- Ca₅Sb₂Te₂ (No. 64): HSE largest principal value of the lattice thermal conductivity tensor at 300 K (HSE06, phonon BTE) 0.94 W m-1 K-1
- I₂La₂Te (No. 166): optB86b-vdW formation energy from the elements -1.52 eV atom⁻¹
- MgNi₄O₈ (No. 166), double counting: following, bands: r2scan, kelvin: 600, wavelength: 633: r2SCAN+DMFT at 600 K with no U on the anions DMFT-calculated reflectivity R at λ = 633 nm 38 %, DMFT-calculated linear absorption coefficient for 633 nm light 17.1 per μm, DMFT absorption onset (α = 5 μm⁻¹) in the insulating state 1.6 eV, α_sol (200 nm film, DMFT) 65 %
- Cd₃O₂S (No. 9): r²SCAN net spin moment 0.00 μB/atom
- Cu₂NbNi₅ (No. 139): r²SCAN shear modulus 85 GPa, Young's modulus 225 GPa
- Nb6PdGa (Pm-3): r2SCAN, from the Fermi surface ⟨ωp⟩ 3.47 eV
- tetragonal MoSi₂: isotropic Eliashberg theory in r2SCAN Tc (isotropic Migdal–Eliashberg) 0.0 K
- ZnSiAsP (I212121): ensemble Monte Carlo (on r2SCAN's valleys corrected by HSE06) electron drift velocity at 100 kV/cm 1.09 10⁷ cm/s
- N₈Sc₅Zr₃ (No. 166): GGA-PBEsol bulk resistivity at room temperature 10.7 μΩ·cm
- Er3Al5O12 (Ia-3d): an estimate of Ce³⁺'s light (r2SCAN+U ΔSCF and a learned potential's force constants) Ce(III) luminescence Stokes shift (est.) 0.24 eV, estimated bandwidth of each component of the Ce³⁺ emission doublet at 300 K 212 meV
- Nd₃NiTe (No. 11): r²SCAN median-to-maximum ratio of the plasma frequencies along the three principal axes 0.94, flat-surface solar absorptance 47 %, visible light transmission (VLT) at 10 nm film thickness 35 %, Q_LSP (−ε′/ε″) at 633 nm 0.09, power reflection coefficient at 633 nm 50 %, polarised reflectance contrast ΔR at 633 nm 7 points
- Mg₂S₃Zn (No. 36): r²SCAN average volume per atom 21.6 A^3/atom
- AlAuCu₄(112̄) surface (No. 12): r²SCAN surface energy σ 1.32 J m⁻²
- ordered Mg₀.₂₅Hg₀.₇₅S (No. 215): r2SCAN+rVV10 ρ 6.32 g/cm³, formation energy ΔEcp relative to the most competing phases 54 meV/atom, cohesive energy 2.60 eV atom⁻¹
- Cu2ZnSiS4 (Pmn21): DFT-LDA 58.4 nm reflectivity calculated with time-dependent DFT 9.4 %, 30.4 nm reflectivity calculated with time-dependent DFT 0.27 %, TD-DFT optical penetration depth δp at λ = 58.4 nm 15.5 nm, TD-DFT optical penetration depth δp at λ = 30.4 nm 52.1 nm
- Ba₂MnO₂Sb₂Zn₂(114) surface (No. 139): r²SCAN (remark: perhaps lowered by a distortion) surface energy σ 0.56 J m⁻²
- HgZn3Te4 (I-42m), temperature: 300: r²SCAN κL along c at 300 K (r2SCAN-BTE) 2.64 W m-1 K-1
- C₄NTi₈ (No. 166): r²SCAN ρ(300 K) for 8 nm × 8 nm wire (r2SCAN, SOC-corrected where applicable) 55.6 μΩ·cm, electron Drude lifetime τD at T = 300 K from r2SCAN, with spin–orbit correction if any 22.0 fs, resistivity due to phonon scattering at 77 K, calculated with Ziman's formula 2.06 μΩ·cm, Drude plasma energy at the r2SCAN level, with any correction for the spin-orbit interaction 2.38 eV, d ln ρe-ph/dT at T = 300 K (r2SCAN, SOC-corrected where applicable) 0.478 % per K, r2SCAN electrical resistivity anisotropy ratio (max/min, including any SOC correction) 2.13
- Bi₂MgTe₄ (No. 166): rev-vdW-DF2 ρ 6.94 g/cm³, formation energy ΔEcp relative to the most competing phases 6 meV/atom
- orthorhombic Bi₂CaO₉Ta₂: HSE calculated minimum vertical gap between the valence and conduction bands 4.22 eV, ρ 8.46 g/cm³, formation energy ΔEcp relative to the most competing phases -19 meV/atom
- SrGa4Se7 (Pc), (012) surface: r2SCAN+rVV10 (remark: perhaps lowered by a distortion) surface energy σ 0.57 J m⁻²
- Ag2SiTe2Se (Cmc21): r2SCAN+rVV10 ρ 5.74 g/cm³, formation energy ΔEcp relative to the most competing phases 69 meV/atom, cohesive energy 3.26 eV atom⁻¹
- CuNaTe(111) surface (No. 129): r2SCAN+rVV10 surface energy σ 0.38 J m⁻²
- MgHgS2 (P-4m2): r2SCAN's bands fitted to HSE06's (with spin-orbit coupling) band-gap energy of the bands employed, from HSE06 with spin-orbit coupling (SOC) 2.08 eV
- SrZr3N4 (R-3m): r²SCAN bulk modulus K 205 GPa
- SbSc₅Se₄ (No. 12): r²SCAN average volume per atom 21.4 A^3/atom
- ordered Hf₀.₅Ti₀.₅O₂ (No. 13): r2SCAN+U average volume per atom 10.5 A^3/atom
- In₄MnS₈Zn (No. 8): r2SCAN+rVV10 calculated energy band gap 0.85 eV
- Tb2Al (Pnma), (010) surface: r²SCAN workfunction 3.47 eV
- CaCu₇O₁₂ (No. 204): r²SCAN shear modulus 78 GPa, Young's modulus 206 GPa
- MgRh6P4 (P-6m2): r²SCAN average volume per atom 13.7 A^3/atom; vs lab value: volume 13.69 Å³/atom (diffraction)
- SiO2 (I-42d), (100) surface: r²SCAN surface energy σ 1.33 J m⁻²; vs lab value: SiO2 (phase not stated): mean surface energy 0.287 J/m²